DFT results

Crystal  Space group  Case  experimental value  Functional  Remark  Result
Co1 Cu8 Ti7  No. 25  -  -  EAM (force field)  -  compression modulus 106 GPa
Cr1 Mg2 O6 Sc1  No. 12  -  -  SevenNet-0 (machine-learned potential)  without LO-TO splitting  highest Γ-point phonon frequency 659 1/cm
Pd2 Pt1 V3  No. 123  -  -  GW (G0W0 from PBE)  -  D(E) averaged from about 0.2 eV below to about 0.2 eV above EF 0.821 states/eV per atom
C6H12AgN2O8  P-1  -  -  r2SCAN+D3(BJ)  -  mean atomic volume 9.1 Å³ per atom
Ba2CdPb7  P-4m2  -  -  mBEEF  -  D(E) averaged from about 0.2 eV below to about 0.2 eV above EF 0.479 states/eV per atom
C4 N5 S3  No. 2  under an applied pressure of 2 GPa  -  r2SCAN-L  -  D(E) averaged from about 0.4 eV below to about 0.4 eV above EF 0.168 states/eV per atom
C18H12N2S2  No. 2  -  -  rVV10  -  ρ 1.503 g/cc; average nearest-neighbor distance ⟨dNN⟩ 1.191 Å; lattice constant a 3.791 Å; b-axis lattice constant 7.498 Å; c-axis length 12.79 Å; first-shell ⟨d⟩ at the S site 1.681 Å
MoReSe4  P-6m2  -  -  mBEEF  -  magnetic moment 0.11 μB/atom
Cd2 O1 Se1  No. 122  under an applied pressure of 4 GPa  -  HSE06  -  dilatation ΔV/V -4.759 %
Ba2 Bi1 Sb3 Se8  No. 8  -  -  PBEsol+D3  -  electron effective mass 0.22 m₀
C6H5FN2  P-1  at 1.5 GPa  -  r2SCAN+D4  doubtful  electron effective mass 5.81 m₀
C4 Ta1 Ti5  No. 156  -  -  HSE06  -  E_f -0.79 eV per atom
Ba1 Fe1 La1 Nb1 O6  No. 8  -  -  SevenNet-0 (machine-learned potential)  without LO-TO splitting  highest Γ-point phonon frequency 713 1/cm
YFeCd5  P4/mmm  +1.6% biaxial strain in the (110) plane  -  PBEsol  not the ground state  lattice constant a 4.628 Å; c-axis length 7.120 Å; ρ 7.699 g/cc; average nearest-neighbor distance ⟨dNN⟩ 2.842 Å; shortest Cd nearest-neighbour distance 2.721 Å; maximum first-shell bond length around cadmium 3.325 Å
Ca3Ag2In  P4/mmm  -  -  HSE06  -  lowest ω_opt(Γ) (< 0 if imaginary) 59.38 1/cm
Se6 Sn2 Ti1  -  sheet, biaxial in-plane strain ε = +1%  -  r²SCAN  -  strain energy Es 1.885 meV/atom; mean in-plane 2D stress (positive = tensile) 0.785 N/m
Co1 Ni2 Pb1  No. 216  -  -  LDA  -  magnetic moment 0.14 μB/atom
K8 Li3 Na1 P4  No. 44  -  -  WC  doubtful: it includes the strain energy of another functional's geometry  E_f -0.40 eV per atom
NbSnSi6C4Ge4  Amm2  -  -  PET-OMAD-S (machine-learned potential)  -  E_f 0.28 eV per atom
YGaCl6  Fm-3m  -  -  LAK  -  calculated electronic band gap 3.07 eV
Ag1 Sb2 U1  No. 129  -  -  PET-OMat-S (machine-learned potential)  -  mean atomic volume 24.5 Å³ per atom
Mo5 Ti2  No. 166  -  -  MACE-MPA-0 (machine-learned potential)  -  mean atomic volume 15.9 Å³ per atom
Cd2WVN4  P-6m2  -  -  PBEsol  -  mean atomic volume 11.0 Å³ per atom
Bi1 Cs6 Sb1 Te6  No. 160  -  -  r²SCAN  -  E_f -0.96 eV per atom
SnPt2S3Se3  P3m1  -1.6% biaxial strain in the (0001) plane  -  DD-RSH-CAM+SOC  -  calculated direct gap Eg,dir 1.538 eV
Ge1 P2 Zr6  No. 189  -  -  r²SCAN  -  E_f -1.03 eV per atom
Mg1 Mn1 Se2  No. 123  under an applied pressure of 5 GPa  -  PBEsol  not the ground state  dilatation ΔV/V -7.262 %
Hf3 N6 W1 Zr2  No. 156  -  -  SOGGA11  -  E_f -1.46 eV per atom
C2 Mg1  No. 136  (110)-plane biaxial strain: +0.75%  -  PBEsol  -  electron effective mass 0.43 m₀
Cr1 Pd6 Rh1  No. 123  -3% biaxial (110) strain at constant perpendicular cell length  -  r2SCAN+rVV10  doubtful  magnetic moment 0.00 μB/atom
Mn1 N1  No. 139  (100)-plane biaxial strain: +1%  unstrained Mn1 N1 (theta-Mn1 N1, tetragonally distorted NaCl type, I4/mmm): ordered moment = 3.3 μB (for Mn, 300 K, neutron powder diffraction)  LDA  -  D(E) averaged from about 0.4 eV below to about 0.4 eV above EF 0.729 states/eV per atom; largest on-site spin moment 2.706 μ_B
Ag1 Au7 Cu1 Sn2  No. 8  -1.5% [100] uniaxial strain  -  PBEsol  -  D(E) averaged from about 0.4 eV below to about 0.4 eV above EF 0.316 states/eV per atom; strain energy Es 0.503 meV/atom; longitudinal stress in uniaxial tension (+) or compression (−) -0.598 GPa